r2SCAN run on Th7Cd2As5 (Cmmm) finished: net moment = 0.00 μB per atom
r2SCAN+U run on Li2MoTcO6 (R3) finished: net moment per magnetic atom with spins free to turn = 0.00 μB
HSE06 run on SrNiF6 (R-3) finished: volume = 12.4 Å³ per atom [measured: SrNiF6 (R-3m): volume 12.02 Å³/atom (diffraction)]
r2SCAN run on MgSc2S4 (Cmc21) finished: bulk modulus = 82 GPa
r2SCAN+U run on Zn2Ni2O5 (Cm) (remark: the magnetic order is undecided) finished: largest atomic moment = 1.66 μB, magnetisation = 0.26 T, size of the spin polarisation at Fermi level = 95 %, lead of parallel spins over the best other order = 0.0 meV per magnetic atom
r2SCAN run on MnIrGa (I-4m2) finished: energy of formation = -0.35 eV per atom
r2SCAN run on Cs7LiSi8 (Pa-3) finished: volume = 37.8 Å³ per atom
r2SCAN run on ScTi3Mn4 (Im-3m), no spin finished: bulk modulus = 171 GPa